DFT-HSE06 run on SbBO3 (Pc) finished: mean atomic volume = 17.0 Å³ per atom
r2SCAN+U run on Ti3O4 (Cmc21, no. 36) finished: mean atomic volume = 10.3 Å³ per atom
r2SCAN+rVV10 run on zinc selenite (Pnma, no. 62) finished: mean atomic volume = 11.3 Å³ per atom [measured: ZnSeO3 (Pbca): volume = 13.40 Å³/atom (diffraction)]
r2SCAN+rVV10 run on TlGaO2 (C2) finished: mean atomic volume = 15.3 Å³ per atom
DFT-r2SCAN run on Ba12Hf6Zr5TiO36 (P-3m1, no. 164) finished: mean atomic volume = 14.5 Å³ per atom
DFT-r2SCAN run on Ge2Si (P42/ncm, no. 138) finished: mean atomic volume = 22.6 Å³ per atom
DFT-r2SCAN run on Cd3SiP2S2 (P-4m2, no. 115) finished: mean atomic volume = 23.2 Å³ per atom
DFT (LDA) run on Cu3In (Fm-3m, no. 225) finished: mean atomic volume = 13.1 Å³ per atom
r2SCAN+U run on h-YFO (P63cm, no. 185) finished: mean atomic volume = 12.5 Å³ per atom [measured: YFeO3 (Pnma): volume = 11.19 Å³/atom (diffraction)]
DFT-r2SCAN run on HfSn2O4 (P42/mbc, no. 135) finished: mean atomic volume = 17.2 Å³ per atom
DFT-r2SCAN run on Zr5NbN5H2 (P63mc, no. 186) finished: mean atomic volume = 11.2 Å³ per atom
DFT-r2SCAN run on Na5Sb (Pmmn, no. 59) finished: mean atomic volume = 32.6 Å³ per atom